- Al3B5N8 (space group #25): rev-vdW-DF2 average electron effective mass 0.66 m_e
- MoWCr2N4 (space group #25), (001) plane strained biaxially by +1.5%: DFT (PBEsol) near-Fermi-level density of states (DOS, window half-width ≈ 0.2 eV) 0.604 states/eV per atom, spin polarization P close to the Fermi level 15.69 %, highest spin magnetic moment among all atomic sites 1.266 μB, ΔE vs. the undeformed cell 9.147 meV/atom, average in-plane normal stress (+ tensile, − compressive) 10.73 GPa
- AlGaP2 (space group P-4m2), -3% biaxial strain in the (001) plane: DFT (PBEsol) cell parameter a 3.744 Å, c lattice constant 16.80 Å, ρ 3.357 g/cc, mean nearest-neighbor separation 2.336 Å, shortest P–neighbor distance in the first coordination shell 2.331 Å, longest P bond length in the first coordination shell 2.344 Å
- half-Heusler PtTiGe (space group #216), (111) plane strained biaxially by +0.5%: PET-MAD-S 1.6 (machine-learned potential) volume 18 A^3/atom
- Pd4Ni4Ge3Si5 (space group Pm): DFT (PBEsol) ρ 7.732 g/cc, mean nearest-neighbor separation 2.344 Å, cell parameter a 5.899 Å, b 3.386 Å, c lattice constant 10.96 Å, β angle of the conventional unit cell 90.13 deg
- V3HfSi8 (space group #38): PET-OMAD-S (machine-learned potential) softest optical mode frequency at q = 0 (negative if unstable) 138.4 cm⁻¹
- VZrC2 (space group #12), -1.6% uniaxial deformation along [100]: DFT (PBE) volume 11 A^3/atom
- V2Ag2BaO7 (space group #139): DFT (r2SCAN) highest spin magnetic moment among all atomic sites 0.000 μB
- Al2NiCo (space group #65), +1% biaxial (001) strain at constant perpendicular cell length: MEAM (force field) (remark: doubtful: it relaxed to a cell whose proportions differ from the given one's by over 8%) ΔE vs. the undeformed cell 2.479 meV/atom, average in-plane normal stress (+ tensile, − compressive) 3.238 GPa
- ZrHfCN (space group #156), +1.2% uniaxial deformation along [1-100]: DFT (PBEsol) theoretical bandgap 0.0 eV
- SnTiBa2O6 (space group #25): DFT (PBEsol) volume 13 A^3/atom
- Ga2InAlO6 (space group #164), (10-10) plane strained biaxially by -1.5%: DFT (PBE) c lattice constant 11.92 Å, ρ 5.760 g/cc, mean nearest-neighbor separation 1.967 Å, shortest Ga–neighbor distance in the first coordination shell 1.873 Å, longest Ga bond length in the first coordination shell 1.994 Å, strain component in the direction normal to (10-10) 1.676 %
- tetragonal germanium dioxide, (001) plane strained biaxially by -2%: RPBE volume 10 A^3/atom [expt.: unstrained GeO2 (P42/mnm): volume 9.20 Å³/atom (diffraction)]
- NaAuO (space group Cmme): DFT (PBEsol) average electron effective mass 0.88 m_e
- BiAsCr2O6 (space group #146): PET-OMat-S (machine-learned potential) (remark: without LO-TO splitting) highest phonon wavenumber at q = 0 (without LO–TO splitting) 596 cm⁻¹
- Al2NP (space group #160), -1% uniaxial deformation along [1-100]: PET-MAD-S 1.6 (machine-learned potential) volume 15 A^3/atom